Calculated properties

Formula & Symmetry & Case & Theory & Remark & Result & observed \\
\hline
La5YO9 & R3 & +2.4% biaxial strain in the (0001) plane & DFT-PBE & - & volume per atom 16 Å3/atom & - \\
tetragonal RuRhAl$_{2}$ & #123 & at 12 GPa & PET-OMat-S (machine-learned potential) & - & volume per atom 13 Å3/atom & - \\
monoclinic TiHfCN & #6 & - & MACE-MPA-0 (machine-learned potential) & - & volume per atom 11 Å3/atom & - \\
antifluorite dilithium telluride & #225 & - & rSCAN & - & volume per atom 23 Å3/atom & volume 22.93 Å³/atom (diffraction) \\
tetragonal ZrRuCoSi$_{2}$ & #119 & - & PET-OMat-S (machine-learned potential) & - & lowest zone-centre optic mode frequency (negative when imaginary) 123.6 1/cm & - \\
MgZnO2 & P-4m2 & +2.4% biaxial strain in the (100) plane, other dimensions held & DFT-PBE & - & mean NN distance 2.021 Å; shortest Zn–X distance (X in the first shell) 2.038 Å; distance from zinc to the furthest atom in its first coordination sphere 2.047 Å & - \\
hexagonal PtNi & #187 & - & DFT-PBEsol & - & formation energy per atom 0.0 eV per atom & PtNi (P4/mmm): formation enthalpy -19 kJ/mol (298 K, calorimetry) \\
monoclinic GeSi$_{2}$O$_{6}$ & #5 & +2.4% uniaxial strain along [001] & DFT-PBEsol & - & ΔE vs. the undeformed cell 1.995 meV/atom; longitudinal stress in uniaxial tension (+) or compression (−) 2.110 GPa & - \\
tetragonal Zn$_{3}$STe$_{2}$ & #139 & - & DFT-PBEsol & - & mass per unit volume 6.373 g/cc; mean NN distance 2.569 Å; length of lattice vector a 3.861 Å; c-axis length 16.90 Å; Zn-site bond length averaged over the 6 nearest neighbours 2.769 Å & - \\
rhombohedral BaAg$_{2}$Pb & #166 & -3% uniaxial strain along [0001] & DFT (LDA) & - & D(E) averaged from about 0.2 eV below to about 0.2 eV above E$_{F}$ 0.312 states/eV per atom; mean Fermi velocity ⟨v$_{F}$⟩ 6.616 10⁵ m/s & - \\
cubic Na$_{3}$TlF$_{6}$ & #225 & - & DFT-PBEsol & doubtful & hole effective mass m$_{h}$* harmonically averaged over directions 7.899 m0 & - \\
Sc2InGaO6 & R32 & R32 order with 0% unlike pairs & SevenNet-0 (machine-learned potential) & - & volume per atom 12 Å3/atom & - \\